* MgGeZn₂O₄ (P3m1): hybrid DFT (HSE06) calculated band gap E_g 2.0 eV
* NiMgH₂ (P4/mmm), +3% biaxial strain in the (001) plane: DFT (PBEsol) calculated band gap E_g 0.0 eV
* Zn₂NaGe₂ (I4/mmm), -1% uniaxial strain along [001]: DFT (LDA) calculated band gap E_g 0.0 eV
* La₂SbF₂Cl (P4mm): hybrid DFT (HSE06) calculated band gap E_g 0.7 eV
* GeZr₂O₆ (C2): DFT (LDA) calculated band gap E_g 4.3 eV
* ReIrCu2As6 (R-3), at 4 GPa: DFT (LDA) calculated band gap E_g 0.0 eV
* CoPdSi₂ (P2₁/m): WC calculated band gap E_g 0.0 eV
* Os₂Zr (P6₃/mmc), +2.4% biaxial strain in the (0001) plane: LDA (VWN) calculated band gap E_g 0.0 eV [measured: unstrained Os2Zr (P63/mmc): band gap 0 eV (a metal, no gap)]
* Pd₄Pt₂GeSi₂ (Amm2), +1.6% uniaxial strain along [001]: DFT (r2SCAN) calculated band gap E_g 0.0 eV
* WSe₂ (P6₃/mmc), on the lattice of WS2: HSE06@PBE calculated band gap E_g 1.0 eV [measured: unstrained WSe2 (P63/mmc): band gap 1.2 eV (indirect)]
* ZnCd₅S₃Se₃ (P3m1), +0.5% biaxial strain in the (0001) plane: HSE06@PBE calculated band gap E_g 1.5 eV
* Sn₂KRbO₃ (R3̄m), +1% biaxial strain in the (0001) plane: DFT (PBE) calculated band gap E_g 1.0 eV
* antiperovskite Na₃OCl, +2% biaxial strain in the (111) plane, other dimensions held: HSE06@PBE calculated band gap E_g 3.5 eV
* cubic AlN (F4̄3m): hybrid DFT (HSE06) calculated band gap E_g 4.6 eV [measured: band gap 5.34 eV (zincblende)]
* Mn₃W₃B₄ (Amm2), +1% uniaxial strain along [001]: DFT (PBEsol) calculated band gap E_g 0.0 eV
* TiSi (Cmmm): WC calculated band gap E_g 0.0 eV [measured: TiSi (Pnma): band gap 0 eV (metallic, no gap)]
* HfTaCSn (Pmm2): optB88-vdW calculated band gap E_g 0.0 eV
* InAlO3 (P63/mmc): DFT (r2SCAN) calculated band gap E_g 3.0 eV
* NbGaSr₂O₆ (P4/mmm): DFT (PBE) calculated band gap E_g 0.7 eV [measured: NbGaSr2O6 (I4/m): band gap 3.8 eV (powder, diffuse reflectance)]
* Ti₂CaBaO₆ (Fm3̄m): PBE0 calculated band gap E_g 4.1 eV
* GeSiN₂O (P2₁): GW (G₀W₀@PBEsol) calculated band gap E_g 5.7 eV
* moissanite-6H (SiC), started as P63mc: GW (G₀W₀@PBEsol) calculated band gap E_g 2.9 eV [measured: band gap 3.03 eV (6H, 0 K, indirect)]
* Ni₂PdPtGe₄ (Pm), +4.5% shear strain between [100] and [010]: vdW-DF-cx calculated band gap E_g 0.0 eV
* W₂TiTa (Pmmm): LDA (VWN) calculated band gap E_g 0.0 eV